Calculated properties

GGA-PBEsol run on As2CuU in P4/nmm, +1.5% biaxial strain parallel to (001), zero out-of-plane strain finished: density of states within about 0.2 eV of the Fermi level = 1.720 states/eV per atom, spin polarisation near the Fermi level = 82.56 %, energy relative to the unstrained cell = 6.875 meV/atom, mean in-plane stress, positive in tension = 3.850 GPa
GGA-PBEsol run on Mo2O6TaTi in R3 finished: density of states within about 0.2 eV of the Fermi level = 0.697 states/eV per atom
MACE-MPA-0 (machine-learned potential) run on CrH6Rb3 in Fm-3m finished: bulk modulus = 21 GPa
MACE-MPA-0 (machine-learned potential) run on As2Be in C2/c, biaxial ε∥ = +1.6%, (001) plane finished: volume = 19.7 Å³ per atom
GGA-PBEsol run on Cd3Mg2S3Te2 in I-4m2 finished: bulk modulus = 50 GPa
BEEF-vdW run on CoMnSnTi in F-43m finished: bulk modulus = 174 GPa
B3LYP run on C7H5Br2NO2 in P-1, P = 4.5 GPa finished: theoretical smallest direct gap = 4.061 eV
PET-OMat-S (machine-learned potential) run on PuZn2 in Fd-3m finished: bulk modulus = 57 GPa
r²SCAN run on BaCu2EuF2Se2 in P4mm finished: theoretical band gap = 0.35 eV
MACE-MPA-0 (machine-learned potential) run on BaBiNaZn in F-43m finished: longitudinal speed of sound in a polycrystal = 2.430 km/s, transverse speed of sound in a polycrystal = 1.188 km/s, elastic Debye temperature = 123.6 K
vdW-DF2 run on GeO4Sn in I-4 finished: elastic constant C33 = 24.55 GPa, elastic constant C44 = 10.12 GPa, Poisson's ratio (Hill average) = 0.318, longitudinal speed of sound in a polycrystal = 2.947 km/s, transverse speed of sound in a polycrystal = 1.521 km/s, elastic Debye temperature = 187.6 K
GGA-PBEsol run on CaIn2Te4 in I422, -3% biaxial strain in the (001) plane finished: mean electron effective mass = 0.28 electron masses
HSE run on GaInMo2O8 in Imm2, P = 5 GPa finished: net magnetic moment = 0.17 μB per atom
r²SCAN run on FeMo6Nb8Ni in Fmmm, P = 3 GPa finished: lattice constant a = 6.390 Å, lattice constant b = 8.944 Å, lattice constant c = 17.82 Å, density = 9.350 g/cm³, mean distance to the nearest neighbour = 2.701 Å, shortest distance from Ni to its first shell of neighbours = 2.708 Å
GGA-PBEsol run on AlB2-type B2Cr in P6/mmm, +1% [0001] uniaxial strain finished: lattice constant a = 2.982 Å, lattice constant c = 2.913 Å, density = 5.449 g/cm³, mean distance to the nearest neighbour = 1.900 Å, shortest distance from B to its first shell of neighbours = 1.722 Å, longest distance from B to its first shell of neighbours = 1.722 Å [measured: unstrained B2Cr (P6/mmm): density = 5.15 g/cm³; unstrained B2Cr (hexagonal C32 (AlB2-type), P6/mmm): a = 2.972 Å (single crystal, single-crystal neutron diffraction)]
evGW0@r2SCAN run on Al2Se3 in I4_1md finished: theoretical band gap = 4.24 eV [measured: Al2Se3 (wurtzite, P63mc): band gap = 3.1 eV (298 K)]